LiAuNb2O6 (R3)
functional: HSE06
calculated least direct gap: 2.94 eV
calculated band gap with spin-orbit coupling: 2.61 eV

TiWO10P2 (P1, no. 1)
functional: r2SCAN+rVV10
calculated least direct gap: 2.97 eV

K3BP2 (C2/c, no. 15)
functional: r2SCAN+rVV10
calculated least direct gap: 2.15 eV

lutetium carbodiimide (R32, no. 155)
functional: HSE06
calculated least direct gap: 5.00 eV

LaAlN2 (P4/nmm)
functional: HSE06
calculated least direct gap: 1.43 eV

potassium copper oxide (K3CuO) (Pm-3m, no. 221)
functional: HSE06
calculated least direct gap: 1.56 eV

cesium yttrium selenide (CsYSe2) (R-3m, no. 166)
functional: HSE06
calculated least direct gap: 3.43 eV

Si4CH3Cl (P3, no. 143)
functional: HSE06+D3
calculated least direct gap: 2.42 eV
density: 1.95 g/cm³
energy above competing phases: 68 meV/atom

HgCl (I4/mmm)
functional: HSE06+D3
calculated least direct gap: 4.07 eV
density: 7.25 g/cm³
energy above competing phases: -91 meV/atom
measured: density = 7.15 g/cm³ (calomel, tetragonal)

strontium lead titanium oxide (Sr2Pb2Ti3O10) (Imm2, no. 44)
functional: rev-vdW-DF2
calculated least direct gap: 2.23 eV

Dion–Jacobson Nb3Sr2RbO10
functional: HSE06
calculated least direct gap: 3.44 eV
density: 4.94 g/cm³
energy above competing phases: -2 meV/atom

wurtzite-derived beta-copper(I) gallium oxide
functional: HSE06
calculated least direct gap: 1.56 eV
measured: band gap = 1.47 eV (powder, diffuse reflectance absorption edge)

potassium tantalum sulfide (KTaS2) (P6_3/mmc, no. 194)
functional: HSE06
calculated least direct gap: 1.77 eV

SbAsF6 (Pm, no. 6)
functional: HSE06
calculated least direct gap: 6.62 eV
calculated band gap with spin-orbit coupling: 6.14 eV

potassium zinc scandium selenide (KZnScSe3) (Cmcm, no. 63)
functional: HSE06
calculated least direct gap: 2.66 eV

cesium calcium fluoride (Cs2CaF4) (I4/mmm, no. 139)
functional: HSE06
calculated least direct gap: 8.35 eV